We ran PBEsol on TaW₂B₄ [#71] and found that its DOS within ~0.2 eV of E_F is 0.305 states/eV per atom, its Hill-averaged shear modulus G_H is 217.9 GPa, its E_Hill is 540.0 GPa, its Poisson's ratio (Hill) is 0.239, its longitudinal sound velocity v_l (polycrystalline) is 6.633 km s⁻¹ and its transverse acoustic velocity v_T in polycrystalline form is 3.884 km s⁻¹.
We ran PBEsol on Fe₄Pt₃Ni(110) [#123] (thickness t = 5.6 Å) and found that its DOS within ~0.2 eV of E_F is 0.991 states/eV per atom, its electron spin polarization in an energy window around E_F is -55.46 % and its maximum local spin moment is 3.192 μB.
We ran vdW-DF-C09 on a thin (100)-oriented layer of RuCoNiAl (about 7 Å thick, with platinum in place of the outermost aluminum) and found that its DOS within ~0.2 eV of E_F is 1.645 states/eV per atom, its electron spin polarization in an energy window around E_F is -29.13 % and its maximum local spin moment is 1.585 μB.
We ran r²SCAN on the (11-20) surface of TiBiSe2 [P-6m2] (3.5 Å film) and found that its DOS within ~0.2 eV of E_F is 0.429 states/eV per atom and its maximum local spin moment is 0.870 μB.
When AgCu₃(100) [#129] (thickness t = 6.8 Å) is calculated with SG4, the DOS within ~0.2 eV of E_F is 0.304 states/eV per atom.
When the (110) surface of V2MoMn [F-43m] (10.4 Å film) is calculated with WC, the DOS within ~0.2 eV of E_F is 1.003 states/eV per atom.
Measurements on Ni3Fe (Pm-3m) find an ordered moment of 2.97 μB (for Fe, neutron diffraction). We ran PBEsol+SOC on L12 Ni3Fe [Pm-3m] and found that its DOS within ~0.2 eV of E_F is 0.781 states/eV per atom, its maximum local spin moment is 2.828 μB and its maximum absolute m_orb over all atomic sites is 0.055 μB.
We ran r2SCAN+rVV10 on PdNi₄Cu₄(001) [#139] (thickness t = 3.5 Å) (remark: doubtful) and found that its DOS within ~0.2 eV of E_F is 0.553 states/eV per atom and its electron spin polarization in an energy window around E_F is -33.72 %.
We ran r²SCAN on IrCo [P-6m2] and found that its DOS within ~0.2 eV of E_F is 0.793 states/eV per atom, its ⟨v_F⟩ is 4.220 10⁵ m/s, its electron spin polarization in an energy window around E_F is -30.12 % and its maximum local spin moment is 2.121 μB.
When Y₂IrNi(110) [#225] (thickness t = 7.1 Å) is calculated with BLYP, the DOS within ~0.2 eV of E_F is 0.659 states/eV per atom.
When Ba₂As(110) [#225] (thickness t = 16.4 Å) is calculated with r²SCAN, the DOS within ~0.2 eV of E_F is 0.744 states/eV per atom.
When SrAu₂Zn₂ [#139] is calculated with OFR2, the DOS within ~0.2 eV of E_F is 0.414 states/eV per atom.
We ran LDA on Ag₃Zn₃Ga₂(010) [#12] (thickness t = 6.8 Å) and found that its DOS within ~0.2 eV of E_F is 0.260 states/eV per atom.
When ScOsGe [#189] is calculated with mBEEF, the DOS within ~0.2 eV of E_F is 0.271 states/eV per atom.
When the (110) surface of Zr4Al [I4/m] (19.8 Å film) is calculated with HSE06, the DOS within ~0.2 eV of E_F is 1.006 states/eV per atom.
We ran PBEsol on Eu₂PI [#166] and found that its DOS within ~0.2 eV of E_F is 2.759 states/eV per atom, its ⟨v_F⟩ is 0.419 10⁵ m/s, its electron spin polarization in an energy window around E_F is 96.57 % and its maximum local spin moment is 6.767 μB.
When the (101) surface of Mo2Ni [I4/mcm] (3.7 Å film) is calculated with LDA, the DOS within ~0.2 eV of E_F is 1.290 states/eV per atom.
We ran r²SCAN on RhCo(112̄0) [#164] (thickness t = 7.8 Å) and found that its DOS within ~0.2 eV of E_F is 1.166 states/eV per atom, its electron spin polarization in an energy window around E_F is -18.44 % and its maximum local spin moment is 2.154 μB.
We ran r²SCAN on a thin (100)-oriented layer of BaInP (~8 Å thick, indexed on the ordered crystal's axes, outermost Ba replaced by Ca) and found that its DOS within ~0.2 eV of E_F is 0.274 states/eV per atom.
We ran vdW-DF-C09 on LaRuIrP₂ [#129] and found that its DOS within ~0.2 eV of E_F is 0.355 states/eV per atom.
When Ir₂Co(101) [#139] (thickness t = 10.3 Å) is calculated with PBEsol, the DOS within ~0.2 eV of E_F is 1.380 states/eV per atom, the electron spin polarization in an energy window around E_F is -10.45 % and the maximum local spin moment is 1.367 μB.
We ran LDA on Ta₇Nb(100) [#139] (thickness t = 9.3 Å) (remark: doubtful) and found that its DOS within ~0.2 eV of E_F is 1.417 states/eV per atom.
We ran r²SCAN on CaGa₂Al(001) [#62] (thickness t = 16.7 Å) and found that its DOS within ~0.2 eV of E_F is 0.249 states/eV per atom.
When the (10-10) surface of Hf2TlC [P63/mmc] (14.3 Å film) is calculated with HSE06, the DOS within ~0.2 eV of E_F is 0.370 states/eV per atom.
We ran r²SCAN on NiAl₅(110) [#123] (thickness t = 7.9 Å) (remark: doubtful) and found that its DOS within ~0.2 eV of E_F is 0.456 states/eV per atom.
We ran r²SCAN on Sr₂Ni₂Sn₂N(010) [#12] (thickness t = 10.4 Å) and found that its DOS within ~0.2 eV of E_F is 0.468 states/eV per atom.
When a thin (001)-oriented layer of TiPt₄ (~14 Å thick, indexed on the ordered crystal's axes, outermost Pt replaced by Ir) is calculated with PBEsol, the DOS within ~0.2 eV of E_F is 0.849 states/eV per atom.
We ran r²SCAN on Co₃PdNi₆(010) [#11] (thickness t = 7.0 Å) and found that its DOS within ~0.2 eV of E_F is 1.072 states/eV per atom, its electron spin polarization in an energy window around E_F is -72.01 % and its maximum local spin moment is 2.136 μB.
We ran HSE06 on fluorite-type PtSn₂(110) (thickness t = 4.6 Å) and found that its DOS within ~0.2 eV of E_F is 0.519 states/eV per atom.
We ran BEEF-vdW on Sr₂O₅I [#5] and found that its DOS within ~0.2 eV of E_F is 0.447 states/eV per atom.
We ran r²SCAN on the (10-10) surface of PdPtGe [P63mc] (3.5 Å film) and found that its DOS within ~0.2 eV of E_F is 0.355 states/eV per atom.
When Sr₅CaZn₄(110) [#123] (thickness t = 8.2 Å) is calculated with HSE06, the DOS within ~0.2 eV of E_F is 0.734 states/eV per atom.